Crystal, Space group, System, Functional, Remark, Result, measured
La3Na4O24SrTa2V6, No. 1, -, DFT (r2SCAN), -, volume 11.4 Å³ per atom, -
FeHfPd3Sb4Sc3, No. 160, -, r2SCAN+rVV10, the magnetic order is undecided, net moment 0.08 μB per atom, -
P2Ru2S, No. 60, -, r2SCAN+rVV10, -, energy of formation -0.47 eV per atom, -
Ti4O3N2, Pmmm, -, DFT (r2SCAN), -, net moment 0.00 μB per atom, -
Ba2Ni3Ir5 intermetallic, No. 166, -, DFT (r2SCAN), -, volume 17.5 Å³ per atom, -
HfInS5Sb, No. 11, -, r2SCAN+rVV10, -, volume 23.6 Å³ per atom, -
Al2SbAs, P-4m2, -, hybrid DFT (HSE06), -, theoretical least direct gap 1.33 eV, -
MnFeSn intermetallic, No. 62, -, DFT (r2SCAN), -, largest atomic moment 3.70 μB; magnetisation 1.53 T; size of the spin polarisation at Fermi level 28 %; lead of parallel spins over the best other order 86.6 meV per magnetic atom, -
silicon dioxide (SiO2), No. 148, -, hybrid DFT (HSE06), -, theoretical least direct gap 7.77 eV, "SiO2 (P42/mnm): optical gap 8.75 eV (single crystal, 290 K, optical absorption threshold)"
Y2GeTe4, R-3m, -, r2SCAN+rVV10, -, density 5.59 g/cm³; energy above competing phases 97 meV/atom; cohesive energy 4.38 eV/atom, -
NiCO3·5H2O, No. 2, -, r2SCAN+rVV10, -, volume 7.3 Å³ per atom, -
Sc2CrMoN4, C2, -, hybrid DFT (HSE06), -, theoretical least direct gap 1.44 eV, -
zinc gallium tin antimonide (ZnGaSnSb3), No. 3, treated as non-magnetic, r2SCAN+rVV10, -, volume 30.3 Å³ per atom, -
copper nickel platinum oxide (CuNi2PtO5), No. 74, -, r2SCAN+U, -, volume 10.5 Å³ per atom, -
yttrium cobalt titanium nitride (Y2CoTi2N5), No. 166, -, DFT (r2SCAN), -, energy of formation -1.39 eV per atom, -
tungsten manganese boride (WMnB), No. 63, -, DFT (r2SCAN), -, shear modulus 148 GPa; Young's modulus 354 GPa, -
Li3Nb2O6, R32, -, DFT (r2SCAN), -, density 4.64 g/cm³; energy above competing phases 86 meV/atom; cohesive energy 5.76 eV/atom; states at Fermi level 0.21 per eV per atom, -
copper vanadium sulfide (Cu3VS3), No. 3, -, r2SCAN+rVV10, -, largest atomic moment 2.15 μB; magnetisation 0.00 T; size of the spin polarisation at Fermi level 0.00 %; lead of parallel spins over the best other order -72 meV per magnetic atom, -
Fe2ZnGa intermetallic, No. 123, (110) surface plane, DFT (r2SCAN), -, work function 4.14 eV, -
SrCoPd intermetallic, No. 11, -, DFT (r2SCAN), the magnetic order is undecided, net moment 0.63 μB per atom, -
niobium nickel silicide (Nb3NiSi2), No. 140, -, DFT (r2SCAN), -, energy of formation -0.56 eV per atom, -
MnCo2Ga5 intermetallic, No. 166, (10-14) surface plane, DFT (r2SCAN), -, surface energy 1.20 J/m², -
barium tungsten fluoride (BaWF8), No. 2, -, DFT (r2SCAN), -, density 5.20 g/cm³; energy above competing phases -17 meV/atom; cohesive energy 5.00 eV/atom, -
TiNi5Ge, I4/mmm, -, DFT (r2SCAN), the magnetic order is undecided, largest atomic moment 0.12 μB; magnetisation 0.01 T; size of the spin polarisation at Fermi level 10 %; lead of parallel spins over the best other order 1 meV per magnetic atom, -
Ru3P4, Pbam, -, r2SCAN+rVV10, -, density 6.96 g/cm³; energy above competing phases 145 meV/atom; cohesive energy 5.42 eV/atom; states at Fermi level 0.40 per eV per atom, -
BiTe3, R-3m, -, r2SCAN+rVV10, -, energy of formation -0.14 eV per atom, -
(H3O)Fe2O(AsF6)4F, Pmc21, -, the RPA on the spins' coupling (on r2SCAN+U's orbitals), -, lead of parallel spins by the RPA -202 meV per magnetic atom, -
copper nickel oxide (CuNi4O5), No. 87, -, r2SCAN+U, -, volume 9.2 Å³ per atom, -
Zn2OSe, P3, -, r2SCAN+rVV10, -, density 5.64 g/cm³; energy above competing phases 75 meV/atom; cohesive energy 3.40 eV/atom, -
RuSb2Te4, No. 12, treated as non-magnetic, DFT (r2SCAN), -, theoretical least direct gap 0.64 eV, -
gallium ruthenium oxide (Ga5RuO4), No. 2, -, DFT (r2SCAN), -, net moment 0.00 μB per atom, -
Mn4Cu intermetallic, No. 139, (110) surface plane, DFT (r2SCAN), -, surface energy 1.59 J/m², -